Simulation summary

DFT (PBE) predicts that InAlAsBi (R3m) (remark: doubtful) has an elastic constant C44 of 19.82 GPa, a Poisson's ratio (Hill average) of 0.279, a longitudinal speed of sound in a polycrystal of 3.584 km/s, a transverse speed of sound in a polycrystal of 1.984 km/s and an elastic Debye temperature of 208.8 K. PET-OMat-S (machine-learned potential) predicts that Co2PtNi9 (P4/mmm) has an elastic constant C44 of 126.0 GPa. When HfN (Fm-3m) is measured, the C44 is 150 GPa (rock salt), the Poisson's ratio is 0.25 (cubic) and the Debye temperature is 421 K (B1, calorimetric, computed per mole of metal atoms, not per mole of all atoms, low-temperature specific heat). DFT (PBEsol) gives rock-salt hafnium mononitride an elastic constant C44 of 120.4 GPa, a Poisson's ratio (Hill average) of 0.258, a longitudinal speed of sound in a polycrystal of 6.007 km/s, a transverse speed of sound in a polycrystal of 3.430 km/s and an elastic Debye temperature of 504.2 K. PET-OMat-S (machine-learned potential) gives CrTaC2 (P4/mmm) (on the lattice of VTaC2) an elastic constant C44 of 120.1 GPa. PET-OMAD-S (machine-learned potential) predicts that Be5S4Se (I-4m2) has an elastic constant C44 of 74.90 GPa, a Poisson's ratio (Hill average) of 0.225, a longitudinal speed of sound in a polycrystal of 7.688 km/s, a transverse speed of sound in a polycrystal of 4.578 km/s and an elastic Debye temperature of 616.1 K. In experiments on AuZn (Pm-3m), the C44 is 66.6 GPa (single crystal, 0 K, resonant ultrasound spectroscopy). DFT (r2SCAN) gives CsCl-type AuZn an elastic constant C44 of 51.77 GPa and a Poisson's ratio (Hill average) of 0.415. MACE-MPA-0 (machine-learned potential) predicts that SrAl2TiO6 (P4/mmm) has an elastic constant C44 of 89.59 GPa, a Poisson's ratio (Hill average) of 0.261, a longitudinal speed of sound in a polycrystal of 8.311 km/s, a transverse speed of sound in a polycrystal of 4.723 km/s and an elastic Debye temperature of 722.5 K. PET-OMat-S (machine-learned potential) gives Cs2Zn3N2S (P6/mmm) an elastic constant C44 of 5.16 GPa. PET-OMat-S (machine-learned potential) predicts that IrCo7 (P-6m2) has an elastic constant C44 of 84.73 GPa, a Poisson's ratio (Hill average) of 0.266, a longitudinal speed of sound in a polycrystal of 5.407 km/s, a transverse speed of sound in a polycrystal of 3.053 km/s and an elastic Debye temperature of 447.8 K. When SnO2 (P42/mnm) is measured, the C44 is 103.1 GPa (single crystal, 300 K). rigid-ion Morse (force field) predicts that rutile stannic oxide (started as Pnnm) has an elastic constant C44 of 125.5 GPa and an energy relative to the rutile structure of 0.000 meV/atom. PET-OMAD-S (machine-learned potential) predicts that CdZn2Se3 (P3m1) has an elastic constant C44 of 19.35 GPa, a Poisson's ratio (Hill average) of 0.327, a longitudinal speed of sound in a polycrystal of 3.982 km/s, a transverse speed of sound in a polycrystal of 2.021 km/s and an elastic Debye temperature of 233.1 K. vdW-DF-C09 gives Cs2HgS (Fm-3m) an elastic constant C44 of 19.19 GPa, a Poisson's ratio (Hill average) of 0.330, a longitudinal speed of sound in a polycrystal of 2.525 km/s, a transverse speed of sound in a polycrystal of 1.272 km/s and an elastic Debye temperature of 131.0 K. PET-MAD-S 1.6 (machine-learned potential) gives NbMoCN (P3m1) an elastic constant C44 of 143.1 GPa, a Poisson's ratio (Hill average) of 0.261, a longitudinal speed of sound in a polycrystal of 7.437 km/s, a transverse speed of sound in a polycrystal of 4.229 km/s and an elastic Debye temperature of 639.4 K. SevenNet-l3i5 (machine-learned potential) predicts that HfSnSi2O8 (I-4m2) has an elastic constant C44 of 84.09 GPa. SevenNet-0 (machine-learned potential) predicts that Cs2IBr (P4/mmm) has an elastic constant C44 of 2.73 GPa. MACE-MPA-0 (machine-learned potential) predicts that Au2ZnSnTe4 (I-42m) has an elastic constant C44 of 12.92 GPa. PET-OMAD-S (machine-learned potential) gives Cs2GeBrI5 (I4mm) an elastic constant C44 of 6.44 GPa. MACE-MPA-0 (machine-learned potential) gives Sc2TeO6 (scandium tellurate) (R-3) an elastic constant C44 of 35.30 GPa, a Poisson's ratio (Hill average) of 0.163, a longitudinal speed of sound in a polycrystal of 4.971 km/s, a transverse speed of sound in a polycrystal of 3.155 km/s and an elastic Debye temperature of 417.6 K. Experimentally, TiN (Fm-3m) has a C44 of 163 GPa (cubic). DFT (r2SCAN) gives rock-salt titanium mononitride (Fm-3m) an elastic constant C44 of 180.6 GPa.